ZrNbSb [Fmmm] by GGA-PBEsol → calculated band gap 0.00 eV
Hf3BSe3 [P21/m], (010) surface, 3.6 Å film by HSE → calculated band gap 0.15 eV
RhZn, film with its surfaces parallel to the (110) planes, thickness of about 10 Å, with substitution of the outermost Rh by Au by LDA → calculated band gap 0.00 eV
Ti3W(001) slab [Cmcm], thickness t = 4.4 Å by r²SCAN → calculated band gap 0.00 eV
ordered Zr1.75Ti0.25O [P3m1] by GGA-PBEsol → calculated band gap 0.00 eV
Sc3Zn2Ga [P4/mmm] by LDA → calculated band gap 0.00 eV
Cr8Ru5, film with its surfaces parallel to the (10-11) planes, with a thickness of about 8 Å by HSE → calculated band gap 0.00 eV
MgZn2O3(11-20) slab [P-3m1], thickness t = 9.0 Å by r2SCAN+D3(BJ) → calculated band gap 1.24 eV; vs lab value: MgZn2O3 (alloy, P63mc): band gap = 3.99 eV (film, optical transmission)
Cd4HgS4Se [R3m], (11-20) surface, 6.2 Å film by HISS+SOC → calculated band gap 2.75 eV
CdSiP2 chalcopyrite by HSE → calculated band gap 2.01 eV; vs lab value: band gap = 2.2 eV (chalcopyrite, 298 K)
CrPt3(0001) slab [P6_3/mmc], thickness t = 11.2 Å by HSE → calculated band gap 0.00 eV
Rb8K4AsP3 [Imm2] by HSE → calculated band gap 0.57 eV
TaSi(001) slab [P2_13], thickness t = 5.0 Å by HSE → calculated band gap 0.00 eV
Mg6MnGa2(10-10) slab [P-62m], thickness t = 20.8 Å by vdW-DF-cx (remark: not the ground state) → calculated band gap 0.00 eV
BaAu2GaAl(100) slab [P4/nmm], thickness t = 4.6 Å by HSE → calculated band gap 0.00 eV
PdAuSb2, film with its surfaces parallel to the (10-10) planes, thickness of about 15 Å, with substitution of the outermost Sb by Bi by HSE → calculated band gap 0.00 eV
Cs4IrSO3 [Cm] by HSE → calculated band gap 1.62 eV
Pt3Cu2 [P4/m], (110) surface, 12.9 Å film by GGA-PBEsol → calculated band gap 0.00 eV
Cd4ZnHgS6 [Cm] by vdW-DF3-opt2 → calculated band gap 0.65 eV
ScFe4P2(001) slab [P4_2/mnm], thickness t = 3.5 Å by HSE → calculated band gap 0.00 eV
Nb4Mo [I4/m] by HISS → calculated band gap 0.00 eV
CoSe [R-3m] by PBEsol+DMFT → calculated band gap 0.00 eV
BaPbF6(11-20) slab [R-3], thickness t = 3.7 Å by r²SCAN → calculated band gap 4.33 eV
TaVMo2O11 [R3m], 2D form, 1L by vdW-DF-C09 → calculated band gap 1.41 eV
Fr2Tl3I5(010) slab [C2/m], thickness t = 7.6 Å by HSEsol → calculated band gap 3.28 eV
Ge8Sn4SeSTe10 [Cm] by LDA (remark: doubtful: the cells may differ in a second way, such as a distortion that only some of them made, so their differences needn't come from the stated change) → calculated band gap 0.36 eV
Sr2Zn3O5(010) slab [Immm], thickness t = 4.2 Å by HSE12s → calculated band gap 3.41 eV
CoNiCu(110) slab [P4mm], thickness t = 5.2 Å by PBEsol+DMFT → calculated band gap 0.00 eV
SrMgZn2F8(010) slab [Cmmm], thickness t = 7.0 Å by HSEsol → calculated band gap 6.90 eV
BiInSb2Te6 [Pm] by LDA → calculated band gap 0.00 eV
Ag2BaFeV2O8 [P-3m1] by r²SCAN → calculated band gap 0.00 eV
CoNiGe(10-10) slab [P-62m], thickness t = 5.7 Å by HSE → calculated band gap 0.00 eV